In experiments on Au (Fm-3m), the volume is 16.88 Å³/atom (293 K, diffraction).
Task: estimate the revPBE result for fcc Au.
Answer: volume per atom 18.3 Å3/atom

Task: estimate the PBEsol result for K₂PdCl₄ (P4/mmm, No. 123) (+0.75% equibiaxial strain in (001)).
Answer: E(ε) − E(0) 0.188 meV/atom and average in-plane stress (tensile positive) 0.217 GPa

When GaSe (R3m) is measured, the band gap is 2.0 eV.
Task: estimate the PBE result for gamma-GaSe (R3m).
Answer: calculated smallest direct gap 0.776 eV

Task: estimate the r²SCAN result for Nb₂CN (P4/mmm, No. 123) (+1% biaxial strain in (001), no Poisson relaxation).
Answer: ⟨d_NN⟩ 2.222 Å, smallest first-neighbour distance of carbon 2.222 Å and maximum distance from C to its first-shell neighbors 2.246 Å